PBEsol+SOC run on Fe3Co2 [P-3m1], (0001) biaxial strain, ε = -4.5% finished: magnetic moment per atom = 2.24 μB per atom
BEEF-vdW run on WMo3S4Te4 [P-6m2], +0.75% shear strain between [11-20] and [1-100] finished: strain energy = -0.058 meV per atom, shear stress τ = 0.135 GPa
HSE run on Mg2Sc2MnS6 [C2/m] finished: maximum site-projected spin moment = 4.491 μB
HSE run on V4O5 [I4/m] finished: maximum site-projected spin moment = 2.269 μB
PET-MAD-S 1.6 (machine-learned potential) run on AuSn [P4/mmm] (remark: doubtful) finished: atomic volume = 21.6 A^3/atom [experimental value: AuSn (P63/mmc): volume 22.35 Å³/atom (diffraction)]
MS-B86bl run on Ca2Au2Ga3Al [Cm] finished: calculated bandgap energy = 0.00 eV
GAM run on Sc4SiTe3 [Pm-3m] finished: VRH Poisson's ratio = 0.275, longitudinal sound velocity v_l (polycrystalline) = 4.507 km/s, polycrystalline transverse sound velocity = 2.513 km/s, Debye temperature (elastic) = 287.2 K
GGA-PBEsol run on MgCd2Hg2Te5 [C2/m], at 4 gigapascals finished: atomic volume = 25.4 A^3/atom